Computed values

crystal & symmetry & observed & functional & formation energy E_f at the RPA level [eV atom⁻¹] & cohesive energy E_coh from ACFDT-RPA [eV atom⁻¹] \\
\hline
NiPd2Si3 & Pnma, No. 62 & - & the RPA on formation and cohesion (on r2SCAN's orbitals) & -0.45 & 4.58 \\
L10 FePt & - & formation enthalpy -45.9 kJ/mol (give or take 0.02) & the RPA on formation and cohesion (on r2SCAN's orbitals) & -0.36 & 5.26 \\